r2SCAN meta-GGA run on Ag4TeSe2 in P1, no. 1, uniaxially strained by +2% along [100], zero transverse strain finished: electronic density of states near the Fermi level (within about 0.4 eV) = 0.109 states/eV per atom
MS1 run on WIr2Co in I4/mmm, no. 139, all spins aligned parallel finished: electronic density of states near the Fermi level (within about 0.4 eV) = 0.498 states/eV per atom, near-EF spin polarization = -5.73 %, largest local magnetic moment (spin contribution) = 1.765 μB
r2SCAN meta-GGA run on MgPd2Zn in Fm-3m (remark: doubtful: the k-mesh, or the interpolation on it, may be too coarse) finished: electronic density of states near the Fermi level (within about 0.4 eV) = 0.324 states/eV per atom
r2SCAN meta-GGA run on Ga8N7Sb in I-42m finished: electronic density of states near the Fermi level (within about 0.4 eV) = 0.086 states/eV per atom
HSE06 hybrid DFT run on SrCa5Pt3Li3 in Cm, no. 8, under an applied pressure of 0.5 GPa (remark: doubtful: the average over energy may be far from the value at the Fermi level itself, and can even change the other way) finished: electronic density of states near the Fermi level (within about 0.4 eV) = 0.455 states/eV per atom
SCAN run on WCr2PtN in P4/mmm, no. 123 finished: electronic density of states near the Fermi level (within about 0.4 eV) = 0.620 states/eV per atom, largest local magnetic moment (spin contribution) = 2.337 μB
BEEF-vdW run on Ti2Al3Co3 in R-3m (remark: doubtful: the average over energy may be far from the value at the Fermi level itself, and can even change the other way) finished: electronic density of states near the Fermi level (within about 0.4 eV) = 0.791 states/eV per atom
DFT (PBEsol) run on ordered Ta0.5Nb0.5C in C2/m, no. 12 finished: electronic density of states near the Fermi level (within about 0.4 eV) = 0.335 states/eV per atom
TM run on Ga5B3N7Sb in P3m1, no. 156 finished: electronic density of states near the Fermi level (within about 0.4 eV) = 0.065 states/eV per atom
SCAN run on InBi in P2/m, no. 10, P2/m-ordered, unlike-pair fraction 42% finished: electronic density of states near the Fermi level (within about 0.4 eV) = 0.480 states/eV per atom
BLYP run on Ba2Mg6PbSi2 in Cm, no. 8, constrained to the Ba2Mg6Si2Ge lattice finished: electronic density of states near the Fermi level (within about 0.4 eV) = 0.371 states/eV per atom
HSE06 hybrid DFT run on UIr in P21/c, no. 14, +1.5% strain applied along the [010] axis finished: electronic density of states near the Fermi level (within about 0.4 eV) = 0.606 states/eV per atom, near-EF spin polarization = 21.67 %, largest local magnetic moment (spin contribution) = 1.849 μB; vs measured: unstrained UIr (P21/c): ordered moment = 0.6 μB (for U)